Calculated properties

With HSEsol, we obtain for L21 Cu2NiSn a volume of 13.2 Å^3/atom. Measurements on Cu2NiSn (Fm-3m) find a volume of 13.26 Å³/atom (diffraction).
With r²SCAN+rVV10, we obtain for cubic Laves phase GdIr2 a volume of 17.8 Å^3/atom. Experimentally, GdIr2 (Fd-3m) has a volume of 17.93 Å³/atom (diffraction).
Calculations on spinel CdFe2O4 in Fd-3m with optB88-vdW yield a volume of 11.9 Å^3/atom.
Calculations on TlPbI3 in Cmcm with optB86b-vdW yield a volume of 40.8 Å^3/atom. In experiments on TlPbI3 (Cmcm), the volume is 40.81 Å³/atom (diffraction).
With PBE+D3, we obtain for FePS3 in C2/m (remark: D3 may have made this false) a volume of 18.9 Å^3/atom. When FePS3 (C2/m) is measured, the volume is 19.73 Å³/atom (diffraction).
With vdW-DF2, we obtain for c-BN a volume of 6.1 Å^3/atom. In the lab, it shows a volume of 5.91 Å³/atom (diffraction).
Calculations on γ-Ni31Si12 with AM05 yield a volume of 10.6 Å^3/atom. When it is measured, the volume is 11.01 Å³/atom (diffraction).
With revPBE+D3, we obtain for stannite-type Cu2CoSnS4 (remark: D3 may have made this false) a volume of 18.6 Å^3/atom. When it is measured, the volume is 19.63 Å³/atom (diffraction).